VOSe (Cmmm, No. 65), uniaxial strain ε = -2.4% along [100] | PBEsol | density of electronic states g(E) within roughly 0.2 eV on either side of the Fermi level: 0.574 states/eV per atom | DOS spin polarization near EF: 69.55 % | maximum atom-resolved spin moment: 1.094 Bohr magnetons | total energy per atom referenced to zero strain: 8.748 meV per atom | axial stress under uniaxial loading (tensile positive): -7.937 GPa
TeSe (P3221), +0.8% biaxial strain in the (0001) plane | LDA (remark: without LO-TO splitting) | top zone-centre optical mode: 178 cm⁻¹
ordered Mg₀.₅Cd₀.₅O (P3m1, No. 156) | PBEsol | enthalpy of formation: -1.80 eV atom⁻¹
ordered Cd₀.₇₅Zn₀.₂₅S (P3m1, No. 156), biaxially strained by +1.2% in the (0001) plane | PBE | average electron effective mass: 0.13 m_e
beta′-ZnAg | r2SCAN | average volume per atom: 15.6 Å³ per atom [experimental value: volume = 15.72 Å³/atom (diffraction)]
Fe₂PtNi (P2/m, No. 10), uniaxial strain ε = -1.5% along [010] | LDA | computed band gap: 0.00 eV
InTe (P6₃/mmc, No. 194) | LDA | lowest zone-center optical phonon frequency (negative if imaginary): 15.46 cm⁻¹
RuWCN (P6₃mc, No. 186) | r2SCAN | enthalpy of formation: 0.22 eV atom⁻¹
Co₃S₄ (Fd-3m, No. 227), biaxially strained by +1.5% in the (001) plane | MACE-MPA-0 (machine-learned potential) (remark: without LO-TO splitting) | top zone-centre optical mode: 358 cm⁻¹ [experimental value: Co3S4 (cubic thiospinel, Fd-3m): highest zone-centre phonon = 389 cm⁻¹ (film, Raman spectroscopy)]
TaNbCN (P3m1, No. 156), +1.5% axial strain along [0001] at fixed cross-section | PBEsol | density of electronic states g(E) within roughly 0.2 eV on either side of the Fermi level: 0.595 states/eV per atom | mean magnitude of the group velocity on the Fermi surface: 3.728 10⁵ m/s | total energy per atom referenced to zero strain: 3.797 meV per atom | axial stress under uniaxial loading (tensile positive): 6.379 GPa
CuZr (Pm-3m) | revPBE | computed band gap: 0.00 eV
MnZrO₃ (R3c, No. 161), biaxially strained by -1% in the (0001) plane | PBE (remark: doubtful) | directional harmonic mean hole mass ⟨1/mh*⟩⁻¹: 6.553 m_e